First-principles data

With r2SCAN+SOC, we obtain for Cu2ZnSnS4 (space group I-42m) a cell volume per atom of 19.8 Å3/atom. In experiments on Cu2ZnSnS4 (I-4), the volume is 20.02 Å³/atom (293 K, diffraction).

Calculations on Ge3As4 (space group I-43d) with DFT (r2SCAN) yield a cell volume per atom of 23.2 Å3/atom.

Calculations on ordered In0.8Al0.2N (space group I-4m2) with GFN1-xTB (tight binding) yield a cell volume per atom of 16.2 Å3/atom.

Calculations on NiCu2 (space group C2/m) with DFT (r2SCAN) yield a cell volume per atom of 11.0 Å3/atom.

With DFT (LDA), we obtain for Nowotny–Juza LiZnN a cell volume per atom of 9.2 Å3/atom. Measurements on LiZnN (F-43m) find a volume of 9.67 Å³/atom (diffraction).

Calculations on 1T-PtS2 (space group P-3m1) with rVV10 yield a cell volume per atom of 19.1 Å3/atom. As measured, it has a volume of 18.26 Å³/atom (diffraction).

Calculations on Nb3Pd (space group Pm-3n) with DFT (PBEsol) yield a cell volume per atom of 16.9 Å3/atom.

Calculations on TaMo2CrN2 (space group P4mm) with DFT (r2SCAN) yield a cell volume per atom of 11.9 Å3/atom.

With hybrid DFT (HSE06), we obtain for NiCuTe (space group F-43m) (at 10 GPa) a cell volume per atom of 15.3 Å3/atom.

With r2SCAN50, we obtain for Cs2AgAuTe2 (space group P-6m2) a cell volume per atom of 36.5 Å3/atom.

With DFT (PBEsol), we obtain for Ag4O3 (space group I41/amd) a cell volume per atom of 15.8 Å3/atom.

With PET-OMat-S (machine-learned potential), we obtain for Tl2HgSiSe4 (space group I-42m) (+1.5% biaxial strain in the (100) plane) a cell volume per atom of 29.3 Å3/atom.

Calculations on La2C2P4ClF (space group Pm) with vdW-DF2 yield a cell volume per atom of 23.8 Å3/atom.

With HISS, we obtain for Ti2Ag (space group I4/mmm) a cell volume per atom of 17.0 Å3/atom.

With PET-MAD-S 1.6 (machine-learned potential), we obtain for Pt2Al3 (space group P-3m1) a cell volume per atom of 16.0 Å3/atom.

With rigid-ion Morse (force field), we obtain for Ruddlesden-Popper Ba2SnO4 (space group I4/mmm) (-1% uniaxial strain along [110]) a cell volume per atom of 16.3 Å3/atom. Measurements on unstrained Ba2SnO4 (I4/mmm) find a volume of 16.17 Å³/atom (diffraction).